PBE predicts that tetragonal ordered Hf<sub>0.75</sub>Zr<sub>0.25</sub>O<sub>2</sub> (space group I-42m) (-1.5% biaxial strain in the (100) plane) has a calculated energy band gap of 4.44 eV.

SevenNet-0 (machine-learned potential) predicts that rhombohedral Ce1 O6 Pb1 Sc2 (space group R32) has a minimum optical phonon frequency ω<sub>min</sub> at the Γ point (imaginary modes negative) of -126.5 cm^-1.

In experiments on Ag1 Ga1 S1 Se1 (alloy, I-42d), the band gap is 2.33 eV (nanostructure, UV-vis absorption edge extrapolation). LDA predicts that orthorhombic Ag1 Ga1 S1 Se1 (space group I2<sub>1</sub>2<sub>1</sub>2<sub>1</sub>) (-3% biaxial strain in the (001) plane) has a calculated minimum direct band gap of 0.527 eV.

PET-OMat-S+D3(BJ) (machine-learned potential) gives monoclinic aluminum monoselenide (space group C2/m) a volume of 25.6 Å³ per atom.

PBE predicts that orthorhombic Ba2 O6 Sn1 Ti1 (space group Pmm2) has a conduction-band effective mass of 0.35 m_e.

HSE06@PBE gives rhombohedral Al1 Ga2 In1 O6 (space group R3) (-4.5% biaxial strain in the (0001) plane) a calculated energy band gap of 4.67 eV.

LDA gives Hf2CN (space group C2/m) a N(E) within ~0.2 eV of E<sub>F</sub> of 0.221 states/eV per atom.

RPBE predicts that Pb2ScTaO6 (space group Amm2) has an E<sub>f</sub> of -2.29 eV/atom.

MS2 predicts that an atomically thin sheet of stannous bromide has a calculated energy band gap of 2.37 eV.

PBE+D3(BJ) gives YMoSe3 (space group P3m1) (+1.5% uniaxial strain along [11-20]) a mean transverse strain ε<sub>trans</sub> of -0.487 %.

PBE gives cubic lutetium dihydride (space group Fm-3m) (on the lattice of LaH2) a B<sub>0</sub> of 14 GPa.

SevenNet-l3i5 (machine-learned potential) predicts that rhombohedral Bi2 Fe1 O6 Ru1 (space group R3) (+3% uniaxial strain along [0001], other dimensions held) has an energy relative to the unstrained structure of 3.666 meV/atom and a stress along the uniaxial loading direction (positive for tension) of 3.055 GPa.

PBEsol gives trigonal In1 O3 Sc1 (space group P3m1) a density of 5.892 g/cm³, a ⟨d<sub>NN</sub>⟩ of 2.115 Å, a unit-cell edge length a of 3.371 Å, a cell length c of 5.950 Å and a mean distance d<sub>avg</sub> of the 7 nearest atoms from the In site of 2.298 Å.

vdW-DF-cx predicts that CuAlAsCl (space group R3m) (+2.4% biaxial strain in the (0001) plane) has a conduction-band effective mass of 0.18 m_e.

PBE predicts that orthorhombic ordered Na<sub>0.5</sub>Li<sub>0.5</sub>Ge (space group Imm2) has a N(E) within ~0.2 eV of E<sub>F</sub> of 0.105 states/eV per atom.

LDA gives Cs3ZnBr5 (space group I4/mcm) (remark: doubtful) a hole effective mass (harmonic mean over directions) of 1.639 m_e.

PET-OMat-S (machine-learned potential) predicts that hexagonal palladium monogermanide (space group P6<sub>3</sub>/mmc) (started as NiAs type) has an E<sub>f</sub> of -0.37 eV/atom.

PET-MAD-S 1.6 (machine-learned potential) gives cubic Au1 In1 Pd2 (space group Fm-3m) (at 10 GPa) a volume of 15.7 Å³ per atom.

HSE06@PBE predicts that monoclinic ordered Si<sub>0.5</sub>Ge<sub>2.5</sub>N<sub>4</sub> (space group Pm) (+0.8% biaxial strain in the (001) plane) has a calculated minimum direct band gap of 3.949 eV.

PET-MAD-S 1.6 (machine-learned potential) predicts that Ti5SiN8 (space group F-43m) has a volume of 10.4 Å³ per atom.

r2SCAN gives monoclinic N7 Nb2 Ta2 V3 (space group C2/m) an E<sub>f</sub> of -1.14 eV/atom.

LDA predicts that TiAlO3 (space group R3c) has a net spin moment of 0.20 μ_B/atom.

PBE gives an atomically thin sheet of Au1 Ga1 S1 Se1 a N(E) within ~0.2 eV of E<sub>F</sub> of 0.633 states/eV per atom.

r2SCAN gives BaSrMn2O6 (space group P-6m2) (spins alternating (0001) planes) a density of 5.445 g/cm³ and a ⟨d<sub>NN</sub>⟩ of 2.063 Å.

In experiments on GeO2 (P42/mnm), the band gap is 4.68 eV (rutile). HSEsol gives rutile germania a calculated energy band gap of 3.04 eV.

PET-MAD-S 1.6 (machine-learned potential) predicts that Ge3Sb5 (space group P4mm) has a minimum optical phonon frequency ω<sub>min</sub> at the Γ point (imaginary modes negative) of 52.84 cm^-1.

PET-OMat-S (machine-learned potential) predicts that hexagonal Ge1 Sc1 Zn1 (space group P-62m) has a volume of 17.8 Å³ per atom.

PBE predicts that tetragonal Fe2 Ir1 Pd1 (space group P4/mmm) (+1.6% biaxial strain in the (001) plane, other dimensions held) has a net spin moment of 0.00 μ_B/atom.

LDA predicts that monoclinic Fe7 Mn1 (space group P2/m) (+2% biaxial strain in the (001) plane) has a net spin moment of 2.00 μ_B/atom.

r2SCAN gives tetragonal Al1 B2 Sb3 (space group I-4m2) a volume of 21.7 Å³ per atom.

PBEsol predicts that tetragonal cesium silver indium bromide (space group P4/mmm) has a density of 4.881 g/cm³, a ⟨d<sub>NN</sub>⟩ of 2.899 Å, a unit-cell edge length a of 5.459 Å, a cell length c of 11.05 Å and a mean distance d<sub>avg</sub> of the 6 nearest atoms from the In site of 2.701 Å.

r2SCAN gives an atomically thin sheet of Sb2 Se1 Te2 a conduction-band effective mass of 0.12 m_e.